Calculated properties

[PET-OMAD-S (machine-learned potential)] ZrTiAu [Imma] (remark: without LO-TO splitting): highest-frequency Γ mode without LO–TO splitting = 295 cm^-1
[PET-MAD-S 1.6 (machine-learned potential)] Ti5In [P4/mmm] (remark: without LO-TO splitting): highest-frequency Γ mode without LO–TO splitting = 242 cm^-1
[DFT-r2SCAN] half-Heusler ZrIrAs [F-43m] (remark: without LO-TO splitting): highest-frequency Γ mode without LO–TO splitting = 221 cm^-1
[DFT-PBEsol] HfTi2SiC4 [P3m1] (remark: without LO-TO splitting): highest-frequency Γ mode without LO–TO splitting = 810 cm^-1
[DFT-PBEsol] Ga4In2PSb5 [P3m1], biaxial ε∥ = -2.4%, (11-20) plane (remark: without LO-TO splitting): highest-frequency Γ mode without LO–TO splitting = 345 cm^-1
[PET-MAD-S 1.6 (machine-learned potential)] Zr3AgZn2 [P4/mmm], +1.6% biaxial strain in the (001) plane, other dimensions held (remark: without LO-TO splitting): highest-frequency Γ mode without LO–TO splitting = 174 cm^-1
[DFT-r2SCAN] pyrite-type PtN2, ε_[001] = +0.75%, uniaxial (remark: without LO-TO splitting): highest-frequency Γ mode without LO–TO splitting = 898 cm^-1; vs lab value: unstrained PtN2 (Pa-3): highest zone-centre phonon 892 cm⁻¹ (Raman)
[Stillinger-Weber (force field)] Hg3S2Se [Pmn21] (remark: without LO-TO splitting): highest-frequency Γ mode without LO–TO splitting = 345 cm^-1
[MACE-MPA-0 (machine-learned potential)] YZr2Al6 [P6/mmm] (remark: without LO-TO splitting): highest-frequency Γ mode without LO–TO splitting = 433 cm^-1
[DFT-PBEsol] Mg2SnSiAs4 [I-4] (remark: without LO-TO splitting): highest-frequency Γ mode without LO–TO splitting = 377 cm^-1
[rVV10] SnSTe [P-6m2] (remark: without LO-TO splitting): highest-frequency Γ mode without LO–TO splitting = 209 cm^-1
[rVV10] Sn2TiTe6 [P-3m1] (remark: without LO-TO splitting): highest-frequency Γ mode without LO–TO splitting = 213 cm^-1